Computed values

crystal, space group, measured, method, minimum direct band gap (evGW0) [eV]
zinc-blende GaP, F4̄3m, "smallest direct gap = 2.78 eV (zincblende, 300 K)", evGW0 from r2SCAN, 3.06
BaTi₂SnO₆, R3m, -, evGW0 from r2SCAN, 3.78
La2ZnO4, I4/mmm, -, evGW0 from r2SCAN, 3.77
BaGaSbO, Pmn21, -, evGW0 from r2SCAN, 1.93
AsOBr, P2₁, -, evGW0 from PBE, 3.73
Sr₇H₁₂Br₂, P6̄, -, evGW0 from r2SCAN, 6.47
ordered Ta₀.₅Nb₀.₅S₃, P1̄, -, evGW0 from PBE, 1.20
Ga₆Ge₂SiS₃, I4̄2d, -, evGW0 from r2SCAN, 1.94
MoP₂H, R3̄m, -, evGW0 from r2SCAN, 1.12
RbCaIrH6, P63mc, -, evGW0 from PBE, 6.12
CaNH, R3m, -, evGW0 from PBE, 4.64
SrMgZn₄P₄, C2/m, -, evGW0 from PBE, 1.53
CsBr2Cl, Pmc21, -, evGW0 from r2SCAN, 4.96
NaSrBrCl2, P63mc, -, evGW0 from r2SCAN, 7.98
scheelite-type PbWO4, I41/a, optical gap = 4.2 eV (room-temperature reflectance maximum), evGW0 from PBE, 5.21
β-Ga₂O₃, -, "smallest direct gap = 4.9 eV (β, ARPES)", evGW0 from r2SCAN, 5.29